DFT results

formula; symmetry; method; average volume per atom [Å^3/atom]; experimental value
ordered PtS1.5Te0.25Se0.25; Cm; rev-vdW-DF2; 19.4; -
Cu6Ni5; C2/m; EAM (force field); 11.4; -
Y3PtZn3Si2; P-62m; r²SCAN; 19.2; -
Zn2Au2Pt3Pd; I4mm; r²SCAN; 15.2; -
Bi5SbS2Te7; Cm; r2SCAN+D3(BJ); 32.8; -
AlLiK2P2; Ibam; r2SCAN-L; 22.6; -
monoclinic zinc diarsenide; -; PET-MAD-S 1.6+D3(BJ) (machine-learned potential); 22.7; volume 23.29 Å³/atom (diffraction)
InAlS3; C2/m; r2SCAN+D3(BJ); 23.1; -
Sn2GeCl8; P21/c; r2SCAN+rVV10; 25.8; -
ScRh3; Pm-3m; PET-OMAD-S (machine-learned potential); 14.5; volume 14.93 Å³/atom (diffraction)
CuMn3O4; Fmmm; HSE; 11.3; -
ordered Sn1.5Ge0.5O3; R3; rev-vdW-DF2; 16.5; -
tin(IV) sulfide (SnS2); Pa-3; vdW-DF3-opt1; 21.2; -
heterogenite-3R (HCoO2); -; PET-MAD-S 1.6 (machine-learned potential); 7.5; HCoO2 (P63/mmc): volume 7.77 Å³/atom (diffraction)
B19 IrW; -; PET-OMAD-S (machine-learned potential); 14.7; volume 14.78 Å³/atom (diffraction)
SnCdRbCsTe4; I222; PET-MAD-S 1.6+D3(BJ) (machine-learned potential); 37.4; -